DFT results

With r²SCAN, we obtain for the (100) surface of NaCuO [Cmme] a surface energy of 0.48 J/m2.
With r²SCAN+U, we obtain for B-vanadium pentoxide [C2/c, no. 15] a theoretical least direct gap of 1.84 eV. In experiments on V2O5 (Pmmn), the smallest direct gap is 2.3 eV (powder, diffuse reflectance).
With r²SCAN, we obtain for ReRuAl [P4mm, no. 99] a net moment of 0.00 μB/atom.
Calculations on NaCuAl2Te4 [I-42m, no. 121] (element: Cu) with r²SCAN+rVV10, harmonic yield a lowest optical phonon at Γ (negative if imaginary) by r2SCAN of 46 cm⁻¹, a highest phonon at Γ without the LO shift by r2SCAN of 343 cm⁻¹, a lowest phonon among the waves that double the cell (negative if imaginary) by r2SCAN of 29 cm⁻¹, a most imaginary phonon (negative, or 0 if there is none) by r2SCAN of 0 cm⁻¹, a top of the phonon spectrum by r2SCAN of 354 cm⁻¹ and a mean phonon frequency by r2SCAN of 156 cm⁻¹.
Calculations on nickel dioxide [Fd-3m, no. 227] with r²SCAN+U yield a density of 5.02 g/cm³ and an energy above competing phases of 150 meV/atom.
With r²SCAN, we obtain for NiCu3Be4 [Im-3m, no. 229] (spin-orbit: if heavy) a logarithmic mean energy of the phonons that couple of 26.5 meV, a London penetration depth without defects in r2SCAN, with any correction for spin-orbit coupling of 27 nm, a coherence length without defects in r2SCAN, with any correction for spin-orbit coupling of 7096 nm and a product of λ and the phonons' mean square energy in r2SCAN, with any correction for spin-orbit coupling of 459 meV².
Calculations on a (331) slab of magnesium silver antimonide [F-43m, no. 216] with r²SCAN yield a surface energy of 0.45 J/m2.
With HSE, we obtain for Na4GaAlTa2O10 [Cc, no. 9] a theoretical least direct gap of 4.29 eV.